Benchmark for BaMnO3 (P63mc)

Highest zone-center phonon (calculated without LO-TO splitting)
- calculated, SCAN: 686 cm⁻¹
- calculated, r2SCAN: 676 cm⁻¹
- calculated, LDA: 687 cm⁻¹
- calculated, rev-vdW-DF2: 652 cm⁻¹
- calculated, PET-OMat, harmonic, on a structure that the potential relaxed and DFT didn't: 638 cm⁻¹
- calculated, AM05: 663 cm⁻¹
- calculated, revTPSS: 660 cm⁻¹
- calculated, BEEF-vdW: 634 cm⁻¹
- calculated, PBEsol: 666 cm⁻¹
- calculated, revPBE: 634 cm⁻¹
- calculated, PBEsol, harmonic, on the crystal relaxed again in that: 666 cm⁻¹
- calculated, r2SCAN+rVV10: 680 cm⁻¹
- calculated, vdW-DF3-opt2: 656 cm⁻¹
- calculated, PBE: 645 cm⁻¹
- experiment: 660 cm⁻¹ (single crystal, 295 K, Raman)